DFT results

| Crystal | Space group | System | lab value | Theory | Remark | Result |
|---|---|---|---|---|---|---|
| GeAsSe | Pnna | +2.25% uniaxial strain along [010] | unstrained GeAsSe (Pnna): volume = 24.94 Å³/atom (diffraction) | PET-OMat-S+D3(BJ) (machine-learned potential) | - | volume 25.4 Å³/atom |
| AlSb | F-43m | -1% uniaxial strain along [110] | unstrained AlSb (F-43m): highest zone-centre phonon = 319 cm⁻¹ (infrared reststrahlen reflectivity) | DFT (PBEsol) | without LO-TO splitting | highest zone-center phonon frequency 314 cm-1 |
| Hg3PbS3Te | #31 | - | - | DFT (r2SCAN) | - | density 7.530 g/cm³; mean distance to the nearest neighbour 2.555 Å; lattice constant a 8.703 Å; lattice constant b 7.533 Å; lattice constant c 6.949 Å; mean distance from the Pb site to its 4 nearest neighbours 2.924 Å |
| Cu10InSn | #12 | - | - | PET-OMat-S (machine-learned potential) | - | volume 13.5 Å³/atom |
| RbCrF6 | R-3 | -2.4% biaxial strain in the (0001) plane | - | PBEsol+DMFT | - | largest lasting moment of a d shell in the paramagnet 0.993 μB; largest instantaneous moment of a d shell 1.660 μB |
| Sc2GeTe4 | #12 | - | - | DFT (PBEsol) | - | formation energy -0.87 eV/atom |
| ScZn3InO6 | #160 | - | - | DFT (r2SCAN) | - | formation energy -2.08 eV/atom |
| silicon phosphide | #160 | - | SiP (Cmc21): volume = 20.64 Å³/atom (293 K, diffraction) | rev-vdW-DF2 | - | volume 20.5 Å³/atom |
| CdHOBr | #186 | ε_biax = +3% in the (0001) plane | - | DFT (r2SCAN) | - | lowest optical phonon at the zone centre (negative if imaginary) 36.64 cm⁻¹; mean electronic relative permittivity 3.843; long-wavelength refractive index (mean over directions) 1.960; birefringence (extraordinary less ordinary index) -0.051 |
| TaAlF6 | #225 | - | - | MS-PBEl | - | volume 24.6 Å³/atom |
| Rb2CuAuO4 | #38 | - | - | MACE-MPA-0+D3(BJ) (machine-learned potential) | - | volume 20.8 Å³/atom |
| LiZrRhPb | #216 | - | - | DFT (LDA) | - | hole mass (harmonic mean over directions) 0.920 m_e; shear modulus (Hill average) 60.94 GPa; Young's modulus (Hill average) 159.2 GPa; elastic constant C11 189.9 GPa; elastic constant C12 110.7 GPa |
| MoFe2Si | #139 | - | - | DFT (PBEsol) | - | volume 11.7 Å³/atom |
| Al2PSbO8 | Cmmm | - | - | MACE-MPA-0 (machine-learned potential) | without LO-TO splitting | highest zone-center phonon frequency 857 cm-1 |
| AlBP2 | P-4m2 | -1% biaxial strain in the (001) plane | - | DFT (PBEsol) | - | volume 15.5 Å³/atom |
| VPd2Pt | #123 | ε_biax = -1.6% in the (100) plane | - | rSCAN | - | net magnetic moment 0.34 μB/atom |